Simulation summary

Zn₄SiGeO₈ [F4̄3m, cubic] | HSE06 | calculated band-gap energy: 3.9 eV
CaClI [C2/m, monoclinic], +3% [001] uniaxial strain, lateral dimensions fixed | LDA (VWN) | calculated band-gap energy: 4.0 eV
Ba2AsPS6 [R3], on the lattice of Ca2AsPS6 | HSE06+D3(BJ) | calculated band-gap energy: 2.4 eV
RaNiBr₆ (radium nickel bromide) [R3̄m, rhombohedral], in the unit cell of RaPdBr₆ | GGA-PBEsol | calculated band-gap energy: 0.0 eV
scandium phosphate [P2₁/c, monoclinic], in the unit cell of ScSbO₄ | r²SCAN | calculated band-gap energy: 2.7 eV; vs experimental value: unstrained ScPO4 (I41/amd): optical gap 7.5 eV (powder, exciton peak in VUV luminescence excitation spectrum)
KAgSe [Cmcm] | HSE06 | calculated band-gap energy: 2.5 eV
RbScZnBrCl5 [P1] | B1WC | calculated band-gap energy: 4.8 eV
Ba₄B₂O₆BrCl [P3m1, trigonal] | HISS+SOC | calculated band-gap energy: 5.6 eV
monoclinic lithium manganese(III) oxide [C2/m, monoclinic] | PBEsol+DMFT (remark: not the ground state) | calculated band-gap energy: 2.4 eV
Pb₂Hg₂Zn₃Te₇ (lead mercury zinc telluride) [R3m, rhombohedral], in the unit cell of Cd₂Hg₂Zn₃Te₇ | PBEsol0+SOC | calculated band-gap energy: 1.3 eV
Li2O [Pnma] | PBE0 | calculated band-gap energy: 8.2 eV; vs experimental value: Li2O (Fm-3m): optical gap 6.6 eV (optical absorption)
InGa4As2Sb3 [R3m], +1.5% uniaxial strain along [0001] | r²SCAN+SOC | calculated band-gap energy: 0.0 eV
sodium oxide [P4₂/mnm, tetragonal] | HSE06 | calculated band-gap energy: 2.3 eV
Y2Ru2Ga [Immm] | GGA-PBEsol | calculated band-gap energy: 0.0 eV
SnPtTe₃S [P3m1, trigonal], +0.5% uniaxial deformation along [112̄0] | r²SCAN+D3(BJ) | calculated band-gap energy: 0.0 eV
MgZnHgO₃ (magnesium zinc mercury oxide) [P2/m, monoclinic], +2% [001] uniaxial strain, lateral dimensions fixed | HSE06 | calculated band-gap energy: 2.1 eV
In2BiSbS6 [Pmn21], +1.5% biaxial strain in the (100) plane | HSE06 | calculated band-gap energy: 2.4 eV
Ga₃AlSb₄ (gallium aluminum antimonide) [P4̄m2, tetragonal] | DD-r²SCANH+SOC | calculated band-gap energy: 0.8 eV
costibite cobalt antimony sulfide | GGA-PBEsol | calculated band-gap energy: 0.0 eV; vs experimental value: CoSbS (Pbca): band gap 0.69 eV (polycrystal, Arrhenius slope of the intrinsic resistivity above 700 K)
chalcopyrite-type zinc silicon phosphide, -3% [110] uniaxial strain, lateral dimensions fixed | vdW-DF2 | calculated band-gap energy: 1.6 eV; vs experimental value: unstrained ZnSiP2 (chalcopyrite, I-42d): band gap 2.05 eV (single crystal, 298 K, approximate value)
Sc2CF2 [R-3m], +2.25% biaxial strain in the (0001) plane | mTASK | calculated band-gap energy: 2.1 eV
PtAg₂In intermetallic [I4̄m2, tetragonal] | WC | calculated band-gap energy: 0.0 eV
Au₅Ag intermetallic [P6̄2m, hexagonal] | HSE06 | calculated band-gap energy: 0.0 eV
V₄Mo intermetallic [R3̄m, rhombohedral] | r²SCAN+SOC | calculated band-gap energy: 0.0 eV
HP-Bi2O3 [P31c], +1.6% biaxial strain in the (10-10) plane, other dimensions held | r²SCANh+SOC | calculated band-gap energy: 2.7 eV; vs experimental value: unstrained Bi2O3 (α, monoclinic, P21/c): band gap 2.85 eV
HfO2 [Pca21] | HLE16 | calculated band-gap energy: 4.5 eV; vs experimental value: HfO2 (phase not stated): band gap 5.8 eV (approximate)
CdSr₂AsSb [Cmc2₁, orthorhombic], (010) in-plane biaxial strain of +1.5%, no out-of-plane cell relaxation | SCAN | calculated band-gap energy: 0.6 eV
WHfMo₂S₈ (tungsten hafnium molybdenum sulfide) [P6̄m2, hexagonal] | LDA+SOC | calculated band-gap energy: 0.0 eV
RbAg3Te2 [P-3m1], -0.8% biaxial strain in the (0001) plane | RS-DDH | calculated band-gap energy: 2.8 eV
TiMnRhPb intermetallic [F4̄3m, cubic] | optB88-vdW | calculated band-gap energy: 0.0 eV
BiScAs₂Se₄Te₂ [Cm, monoclinic] | HSE06+D3(BJ) | calculated band-gap energy: 1.0 eV
Cu₄P (copper phosphide) [I4/m, tetragonal], in the unit cell of Cu₄As | HSE06 | calculated band-gap energy: 0.0 eV